crystal	space group	case	theory	remark	result	experimental value
orthorhombic bismuth tantalate (1 1 1)	-	-	r2SCAN	-	surface energy σ 0.9 J/m²	-
Fe₅₃As	No. 155	-	r2SCAN	-	bulk modulus B_0 156 GPa	-
petedunnite (ZnCaSi₂O₆)	No. 15	-	r2SCAN	-	ρ_calc 3.85 g/cm³; formation energy with respect to competing phases 10 meV per atom; E_coh 5.87 eV/atom	-
Nb₈TiLu₇C₁₆	No. 2	-	r2SCAN	-	volume per atom 12 Å³/atom	-
NbScN₂	No. 194	-	r2SCAN, harmonic	-	softest optical mode frequency at the Γ point (r2SCAN, negative for an unstable mode) 140 cm⁻¹; r2SCAN wavenumber of the highest optical mode at Γ excluding the non-analytical term 704 cm⁻¹; lowest r2SCAN phonon frequency at zone-boundary points q = G/2 (negative if imaginary) 84 cm⁻¹; r2SCAN most negative phonon frequency (0 if no imaginary modes) 0 cm⁻¹; highest frequency in the r²SCAN phonon dispersion 707 cm⁻¹; phonon DOS centroid (r2SCAN) 414 cm⁻¹	-
rock-salt TiC	Fm-3m	(100) surface	the study of adsorption in HSE06+D4 (starting from r2SCAN's structures)	-	HSE06-D4 E_ad of H -0.70 eV; HSE06-D4 E_ad of N 0.06 eV; E_ads(H) − E_ads(N) (HSE06+D4) -0.77 eV	-
Na2Sn(C2O4)2	C2/c	-	r2SCAN	-	net magnetization 0.0 μ_B/atom	-
Bi₄La₅Se (0 1 0)	No. 71	-	r2SCAN	on (010), nearest to Bi and La	r²SCAN barrier height ΔE‡ for dissociating adsorbed NH₃ 1.55 eV; NH₃ dissociation barrier starting from the gas-phase molecule at the r2SCAN level 0.63 eV; r²SCAN transition state energy for dissociative chemisorption of NH₃ 0.632 eV	-
MnZrGe	No. 189	-	r2SCAN	-	shear modulus 80 GPa; modulus of elasticity in tension 195 GPa	-
CaZn2N2	P-3m1	-	QSGW with the vertex	-	vertex-corrected QSGW band gap 2.43 eV; vertex-corrected QSGW direct band gap 2.43 eV	band gap 1.9 eV (crystalline CaZn2N2, powder, 300 K, optical absorption), band gap 1.98 eV (trigonal, isostructural to CaMg2N2, ceramic, 10 K, photoluminescence)
Ho₆As₅Br	No. 12	neutral bromine monovacancy	r2SCAN	4f moments left out	M_tot(with vacancy) − M_tot(pristine) 0.00 μ_B	-
AuBiO₃	No. 62	-	an optimally tuned hybrid (PBE-based, with a spin-orbit correction)	-	calculated E_g,dir − E_g,fund (OT hybrid functional) 0.02 eV	-
PtGeTe (1 0 0)	No. 198	-	r2SCAN	on (100), next to Pt	H₂ dissociation barrier starting from the gas-phase molecule at the r2SCAN level 0.374 eV; r²SCAN transition state energy for dissociative chemisorption of H₂ 0.37 eV	-
Heusler GaCo₂Sc	-	-	r2SCAN	-	highest magnetic moment on any atom 1.01 μ_B; saturation magnetization 0.00 T; unsigned degree of spin polarisation at E_F 0.00 %; energy of the lowest non-ferromagnetic order relative to the ferromagnetic state -23 meV per magnetic atom	saturation moment per atom 0.125 μB (at 4.2 or 5 K)
dicalcium manganate (Ca₂MnO₄)	No. 64	-	r2SCAN+rVV10	-	net magnetization 0.0 μ_B/atom	-
Pd₂Ba₆O	No. 15	-	r2SCAN	-	volume per atom 45 Å³/atom	-